We ran LDA on ScZnAlO4 (space group R3m) (remark: doubtful) and found that its directionally averaged hole effective mass (harmonic mean) is 1.716 m_e.

When the (100) face of NaLaCd4P4 (space group P2/m) (t_film = 14.0 Å) is calculated with PBE, the CBM depth below vacuum is 3.26 eV.

We ran PBE on the (11-20) face of In2PAs (space group P3m1) (t_film = 8.4 Å) and found that its CBM depth below vacuum is 3.91 eV.

We ran PBEsol on Mg7ZnS6SeTe (space group Cm) and found that its cell volume per atom is 23.7 Å³ per atom.

We ran PET-OMAD-S (machine-learned potential) on Cd10SeSTe8 (space group Pm) and found that its shear modulus (VRH average) is 14.30 GPa, its Young's modulus (Voigt–Reuss–Hill average) is 38.55 GPa, its Γ-point frequency of the computational cell's topmost phonon branch is 256.9 cm^-1, its ΔE_mix vs. Cm Cd5STe4 and Cm Cd5SeTe4 is -0.544 meV atom⁻¹, its ν_VRH is 0.347 and its polycrystalline longitudinal sound velocity is 3.262 km/s.

We ran PBEsol on the (001) face of zinc tin antimonide (space group P-4m2) (t_film = 4.7 Å) and found that its E_surf is 0.22 J/m2.

When the (10-10) face of TiMoN2 (space group P-3m1) (t_film = 9.7 Å) is calculated with LDA, the density of states within about 0.2 eV of the Fermi energy is 0.440 states/eV per atom.

We ran PW91 on niobium metal (remark: doubtful) and found that its density of states within about 0.4 eV of the Fermi energy is 1.398 states/eV per atom.

When a sheet of TiVTe4 (space group P2/m) (number of layers: 2) is calculated with LDA (VWN), the magnetization M is 0.14 Bohr magnetons per atom.

We ran r²SCAN on a Si(C) center in Ti2CGe MAX phase (space group P6_3/mmc) (doped with 12.5% silicon) and found that its density of states within about 0.4 eV of the Fermi energy is 0.415 states/eV per atom.

We ran PBE+D3 on a sheet of BiSbSeTe2 (space group R3m) (number of layers: 3) (remark: doubtful) and found that its E_vac − E_VBM is 4.81 eV.

When a neutral V(N) center (site 2 of 4) in alpha-trisilicon tetranitride (28-site supercell) is calculated with PBE0, the computed largest Eg near the Fermi energy is 3.102 eV, the computed energy gap between occupied and unoccupied states is 0.000 eV, the total spin magnetic moment of the cell is 1 μB and the largest on-site spin moment is 0.110 μB. In the lab, undoped Si3N4 (P31c) shows an optical gap of 5.6 eV (powder, diffuse reflectance edge).

When a neutral V(Ag) center (10-fold site) in beta-silver(I) telluride (space group P2_1/c) (24-site supercell) is calculated with optB88-vdW, the density of states within about 0.4 eV of the Fermi energy is 0.301 states/eV per atom.

When the (001) face of TiTa2Si6 (space group C222) (t_film = 6.6 Å) is calculated with PBE (remark: doubtful: it includes the strain energy of another functional's geometry), the E_surf is 2.42 J/m2.

When a sheet of Sn2Pt2S3Se5 (space group Pm) (number of layers: 2) is calculated with rVV10, the computed energy gap is 0.85 eV.

When the (11-20) face of LiNiO6I (space group P312) (t_film = 9.9 Å) is calculated with vdW-DF2 (remark: doubtful: the gap is so narrow that the bands may be crossed or inverted), the computed direct band gap is 0.060 eV.